{"compound": "YZrSb", "space_group": "I4/mmm", "method": "r2SCAN", "volume per atom [Å³/atom]": 25.4}
{"compound": "Ba2MgReO6 (barium magnesium rhenium oxide)", "space_group": "Fm-3m, no. 225", "method": "r2SCAN", "volume per atom [Å³/atom]": 13.2, "measured": "volume = 13.21 Å³/atom (diffraction)"}
{"compound": "Be4CN4", "space_group": "Cmcm, no. 63", "method": "PBE", "volume per atom [Å³/atom]": 6.5}
{"compound": "SrNi5Si2P", "space_group": "Cmcm, no. 63", "method": "r2SCAN", "volume per atom [Å³/atom]": 13.8}
{"compound": "Li2Al2SeSCl4", "space_group": "P1, no. 1", "method": "r²SCAN+rVV10", "volume per atom [Å³/atom]": 23.3}
{"compound": "C2H3N2Br2", "space_group": "P-1, no. 2", "method": "r²SCAN+D4", "volume per atom [Å³/atom]": 15.2}
{"compound": "Be2BPN4", "space_group": "Pmn21", "method": "r2SCAN", "volume per atom [Å³/atom]": 7.2}
{"compound": "Na2Mn3Cl8", "space_group": "R-3m", "method": "r²SCAN+rVV10", "volume per atom [Å³/atom]": 23.4, "measured": "volume = 24.19 Å³/atom (diffraction)"}
{"compound": "LuAcCl6", "space_group": "Pmma", "method": "r²SCAN+rVV10", "volume per atom [Å³/atom]": 25.2}
{"compound": "RbInSe2 (rubidium indium diselenide)", "space_group": "I4/mcm, no. 140", "method": "r²SCAN+rVV10", "volume per atom [Å³/atom]": 29.8, "measured": "RbInSe2 (C2/c): volume = 32.77 Å³/atom (diffraction)"}
{"compound": "KPt4As2 (potassium platinum arsenide)", "space_group": "Cmmm, no. 65", "method": "r2SCAN", "volume per atom [Å³/atom]": 20.2}
{"compound": "LiAcTeF2", "space_group": "R-3m, no. 166", "method": "HSE06", "volume per atom [Å³/atom]": 20.3}
{"compound": "Gd4NH4", "space_group": "P-3m1, no. 164", "method": "r2SCAN", "volume per atom [Å³/atom]": 15.6}
{"compound": "Co2NiPt intermetallic", "space_group": "P4_2/mmc, no. 131", "method": "r2SCAN", "volume per atom [Å³/atom]": 12.1}
{"compound": "LiSrAlF6", "space_group": "P6322", "method": "r2SCAN", "volume per atom [Å³/atom]": 12.7}
{"compound": "Ca(OH)Br", "space_group": "P63mc", "method": "rev-vdW-DF2", "volume per atom [Å³/atom]": 17.2}
{"compound": "SrTc2O8 (strontium technetium oxide)", "space_group": "P-3m1, no. 164", "system": "spin-paired calculation", "method": "PBE", "volume per atom [Å³/atom]": 22.7}
{"compound": "PbSnS2 (lead tin sulfide)", "space_group": "Pmc2_1, no. 26", "method": "r²SCAN+rVV10", "volume per atom [Å³/atom]": 25.2}
{"compound": "Tl2HgSnTe4 (thallium mercury tin telluride)", "space_group": "I-42m, no. 121", "method": "r²SCAN+rVV10", "volume per atom [Å³/atom]": 32.5, "measured": "volume = 31.54 Å³/atom (175 K, diffraction)"}
{"compound": "BaAl2TiO6", "space_group": "C2/m", "method": "r²SCAN+rVV10", "volume per atom [Å³/atom]": 13.3}
{"compound": "TiWOs2B2 (titanium tungsten osmium boride)", "space_group": "P-62m, no. 189", "system": "spin-paired calculation", "method": "r2SCAN", "volume per atom [Å³/atom]": 11.7}
{"compound": "OsGa intermetallic", "space_group": "Pm-3m, no. 221", "system": "spin-paired calculation", "method": "PBE", "volume per atom [Å³/atom]": 14.1}
{"compound": "YRhP (yttrium rhodium phosphide)", "space_group": "P6_3/mmc, no. 194", "method": "r2SCAN", "volume per atom [Å³/atom]": 18.6}
{"compound": "BaMg intermetallic", "space_group": "Cmcm, no. 63", "method": "PBE", "volume per atom [Å³/atom]": 43.3}